Computed values

Calculations on neutral V_Si (next to 4 Ge) in Ge10Si3C3 in No. 156 (48-atom supercell, referenced to the pure elements) with DFT-HSE06 (remark: doubtful: it includes the strain energy of another functional's geometry) yield a formation energy of 0.85 eV.
With r2SCAN+rVV10, we obtain for TaNb3Co4 in Pm a calculated band gap of 0.00 eV.
With DFT-HSE06, we obtain for IrPt3 in No. 221 a calculated band gap of 0.00 eV.
Calculations on delafossite copper aluminum oxide in No. 166 with PBEsol+DMFT yield a largest lasting moment of a d shell in the paramagnet of 0.002 μB and a largest instantaneous moment of a d shell of 0.365 μB.
Calculations on a (11-20) slab of ordered Mg0.2Cd0.2Zn0.6Te in No. 160 (6.6 Å slab) with vdW-DF2 yield an ionization energy of 5.57 eV.
Calculations on Be_Pd (site 1 of 3) in palladium(II) selenide in No. 84 (1 out of 16) with DFT-PBEsol yield a substitution energy of 0.18 eV.
Calculations on LaUAs2 in No. 123 with DFT-PBEsol yield an elastic constant C12 of 104.4 GPa, an elastic constant C13 of 11.51 GPa, an elastic constant C33 of 229.0 GPa, an elastic constant C44 of 27.41 GPa, a largest spin moment on one atom of 2.110 μB and a Poisson's ratio (Hill average) of 0.280.
Calculations on RhCo5Ni in R3m with DFT-PBEsol yield a density of states within about 0.2 eV of the Fermi level of 1.201 states/eV per atom, a spin polarisation near the Fermi level of -47.83 % and a largest spin moment on one atom of 1.792 μB.
Calculations on Co_Ti in Ni3Sn-type Ti3In (1 out of 18) with DFT-PBEsol yield a density of states within about 0.4 eV of the Fermi level of 1.268 states/eV per atom, a spin polarisation near the Fermi level of 0.11 %, a net spin moment of the cell of 2.183 μB and a largest spin moment on one atom of 1.266 μB.
Calculations on the (110) surface of Sr2V2O7 in C2/m (17.6 Å film) with DFT-PBEsol yield a surface energy of 0.53 J/m2.
Calculations on filled beta-Mn-type Mo3Pd2N with DFT-r2SCAN yield a lattice constant a of 6.824 Å. Experimentally, Mo3Pd2N (P4132) has a = 6.818 Å (powder, X-ray diffraction).
Calculations on a (100) slab of CaPdBN in No. 129 (13.1 Å slab) with DFT-r2SCAN yield an ionization energy of 3.25 eV.
With AM05, we obtain for the (110) surface of Ti6C3O2 in C2/m (13.0 Å film) a work function of 2.45 eV.
With r2SCAN+D3(BJ), we obtain for a (10-11) slab of Zr3O2 in No. 167 (13.8 Å slab) a surface energy of 2.13 J/m2.
With vdW-DF3-opt2, we obtain for Ni3Cu5In4 in No. 164 a density of states within about 0.4 eV of the Fermi level of 0.417 states/eV per atom.
Calculations on TaMoN2 in No. 164 with MACE-MPA-0 (machine-learned potential) yield a volume of 10.5 Å³/atom.
With HISS, we obtain for a (110) slab of SrCa2Au3 in No. 123 (7.7 Å slab) (remark: doubtful) a density of states within about 0.2 eV of the Fermi level of 0.635 states/eV per atom.
With DFT-HSE06, we obtain for the (001) surface of AuAl in P4/nmm (10.5 Å film) a work function of 4.13 eV.
With TM, we obtain for a slab model of the (010) surface of CaMg5Sn6 (~14 Å slab cut parallel to the {110} planes of the tetragonal parent structure) (remark: doubtful) a density of states within about 0.2 eV of the Fermi level of 0.451 states/eV per atom.
Calculations on Sn_Nb in A15 Nb3Si in No. 223 (1 out of 24) with PET-OMAD-S (machine-learned potential) yield a substitution energy of 0.77 eV.
With DFT-HSE06, we obtain for BeZnTe2 in No. 26 a volume of 25.5 Å³/atom.
With DFT-PBEsol, we obtain for a (10-10) slab of V3Mo3Si2 in No. 155 (5.8 Å slab) a surface energy of 3.09 J/m2.
Calculations on SrMg2PtGa in No. 107 with DFT-PBEsol yield a formation energy of -0.54 eV/atom.
With PET-MAD-S 1.6+D3(BJ) (machine-learned potential), we obtain for Ba2CdAsBi in No. 36 a lowest optical phonon at the zone centre (negative if imaginary) of 38.89 cm⁻¹.
With optB88-vdW, we obtain for a (010) slab of WMo2Ge6 in No. 71 (16.4 Å slab) a work function of 4.52 eV.
Calculations on a (100) slab of Y3Ir in No. 62 (10.7 Å slab) with DFT-r2SCAN yield a surface energy of 1.32 J/m2.
Calculations on a (0001) slab of Ba4Zn2In in No. 166 (9.3 Å slab) with DFT-r2SCAN yield a density of states within about 0.2 eV of the Fermi level of 0.858 states/eV per atom.
Calculations on neutral S_i in HgZn2S2Se in No. 160 (24-atom host supercell) with TASK yield a calculated widest gap near the Fermi level of 0.754 eV and a calculated gap between filled and empty levels of 0.000 eV.
Calculations on P_Se (site 3 of 4) in a sheet of VPtSe4 (6.25% P substitution) with DFT-PBEsol (remark: doubtful) yield a work function of 4.68 eV.
With r2SCAN+SOC, we obtain for W2MoCrN4 in P-6m2 a density of states within about 0.4 eV of the Fermi level of 0.533 states/eV per atom.
With PET-OMat-S (machine-learned potential), we obtain for Ni substituting for In in a sheet of InGaTe2 (1 in 9) a substitution energy of 1.65 eV.
With rev-vdW-DF2, we obtain for HfWS2Te2 in No. 8 a density of states within about 0.4 eV of the Fermi level of 0.429 states/eV per atom.